Simulation summary

Crystal; Space group; Case; Functional; Remark; Result; measured
CaInO6I; #149; -; GGA-PBEsol; -; static dielectric constant 10; -
NaCl-type LaSe; -; -; PET-OMAD-S (machine-learned potential); -; volume 27 Å^3/atom; volume 27.65 Å³/atom (diffraction)
hexagonal diamond Sn; P63/mmc; -1% biaxial strain in the (0001) plane; vdW-DF2; -; volume 40 Å^3/atom; unstrained Sn (I41/amd): volume 27.06 Å³/atom (298 K, diffraction)
Hg5SSe4; #160; -; SCAN; doubtful: it includes the strain energy of another functional's geometry; formation energy from the elements -0.2 eV atom⁻¹; -